Calculated properties

HSE06 predicts that rubidium sodium tin sulfide (RbNaSnS2) (#62) has a calculated bandgap energy of 1.21 eV.
HSE06 gives lithium bismuth oxide (LiBiO3) (#52) a calculated bandgap energy of 2.28 eV. When LiBiO3 (Pccn) is measured, the optical gap is 1.8 eV (diffuse reflectance).
HSE06 gives silver manganese oxide (AgMnO4) (#121) a calculated bandgap energy of 0.97 eV.
r2SCAN+rVV10 predicts that CuTe2Cl (P21/c) has a calculated bandgap energy of 0.62 eV. When CuTe2Cl (P21/c) is measured, the optical gap is 1.2 eV (single crystal, 298 K, spectral reflectance).
HSE06 predicts that sodium silver oxide (Na3AgO2) (#72) has a calculated bandgap energy of 2.30 eV.
PBE predicts that lithium iridium silicide (Li2IrSi3) (#194) has a calculated bandgap energy of 0.00 eV. In the lab, Li2IrSi3 (phase not stated) shows a band gap of 0 eV (a metal, no gap).
TASK gives Ag3BO3 (#155) a calculated bandgap energy of 0.00 eV.
HSE06 predicts that magnesium selenide (MgSe) (#136) has a calculated bandgap energy of 3.64 eV. In the lab, MgSe (zinc blende, F-43m) shows a band gap of 4.05 eV (300 K).
HSE06 with spin-orbit coupling gives ZnAl2Se4 (Fd-3m) a calculated bandgap energy of 2.41 eV. Experiment gives ZnAl2Se4 (I-4) a band gap of 3.52 eV (13 K, optical energy gap).
HSE06 gives NbO(PO4) (P4/n) a calculated bandgap energy of 4.97 eV.
HSE06 gives strontium gallium nitride (SrGa2N2) (#194) a calculated bandgap energy of 1.83 eV.
r2SCAN+rVV10 predicts that perovskite LuNiO3 (#62) has a calculated bandgap energy of 0.24 eV.
r2SCAN+rVV10 gives In(TeO3)Cl (#14) a calculated bandgap energy of 3.63 eV.
GW (G0W0@r2SCAN) gives Lu(OH)Br2 (#2) (start: r²SCAN) a calculated bandgap energy of 7.23 eV.
r2SCAN gives zinc-blende LiBr a calculated bandgap energy of 5.65 eV. Experimentally, LiBr (NaCl structure, Fm-3m) has a band gap of 7.95 eV.
r2SCAN predicts that barium palladium phosphide (Ba8PdP) (#187) has a calculated bandgap energy of 0.00 eV.
HSE06 predicts that barium yttrium silver telluride (BaYAgTe3) (#63) has a calculated bandgap energy of 1.41 eV.
HSE06 predicts that cesium calcium tin chloride (Cs2CaSnCl6) (#225) has a calculated bandgap energy of 4.46 eV.
HSE06 predicts that Zn2(NH2)F3 (#5) has a calculated bandgap energy of 5.28 eV.
HSEsol gives sodium silver phosphide (Na2AgP) (#63) a calculated bandgap energy of 1.18 eV.
r2SCAN+U gives strontium manganese technetium oxide (SrMnTc2O6) (#7) a calculated bandgap energy of 1.19 eV.
r2SCAN predicts that PdPtTeO6 (P312) has a calculated bandgap energy of 1.14 eV.
HSE06 gives KBS2O8 (P1) a calculated bandgap energy of 7.63 eV.
r2SCAN+D4 gives CuSi2O5 (#44) a calculated bandgap energy of 2.09 eV.
HSE06 predicts that trigonal Se has a calculated bandgap energy of 1.63 eV. When it is measured, the band gap is 1.8 eV (hexagonal selenium, quoted experimental value).
r2SCAN gives zirconium titanium nitride (ZrTi2N4) (#62) a calculated bandgap energy of 1.67 eV.
DD-r2SCANH with spin-orbit coupling gives LuHfN2Cl (#156) a calculated bandgap energy of 3.56 eV.
r2SCAN+D4 predicts that YNbN2I2 (P21/m) has a calculated bandgap energy of 2.11 eV.
HSE06 gives scandium platinum phosphide (ScPtP) (#216) a calculated bandgap energy of 0.68 eV.
HSE06 predicts that Li3TeF (#221) has a calculated bandgap energy of 3.58 eV.
HSE06 predicts that Ba4Sb2IBr (#166) has a calculated bandgap energy of 1.50 eV.
HSEsol predicts that sodium zinc sulfide (Na2ZnS2) (#72) has a calculated bandgap energy of 3.50 eV.